Calculated properties

PbSe [Cmcm], +1.2% uniaxial strain along [100]
functional: LDA
cell volume per atom: 27.4 Å^3/atom
expt.: unstrained PbSe (Fm-3m): volume = 28.71 Å³/atom (diffraction)

triclinic TaNbSb2 [P1, triclinic], P1 order with 69% unlike pairs
functional: PBEsol
cell volume per atom: 20.7 Å^3/atom

monoclinic Ge4Si3C [Cm, monoclinic], -3.6% biaxial strain in the (001) plane
functional: r2SCAN
cell volume per atom: 17.8 Å^3/atom

tetragonal RuNi [P4/mmm, tetragonal], +1.5% uniaxial strain along [100]
functional: PET-OMat-S (machine-learned potential)
cell volume per atom: 12.4 Å^3/atom

Pb2SnTiO6 [P4mm]
functional: MACE-MPA-0 (machine-learned potential)
cell volume per atom: 13.8 Å^3/atom

monoclinic SiGe [C2/m, monoclinic], +1.5% biaxial strain in the (100) plane
functional: GFN1-xTB (tight binding)
cell volume per atom: 23.6 Å^3/atom

sudburyite (palladium antimonide), started as P63/mmc
functional: PBEsol
cell volume per atom: 20.2 Å^3/atom
expt.: volume = 20.10 Å³/atom (diffraction)

orthorhombic FeTeSe [Pmn21, orthorhombic]
functional: PBEsol
cell volume per atom: 18.1 Å^3/atom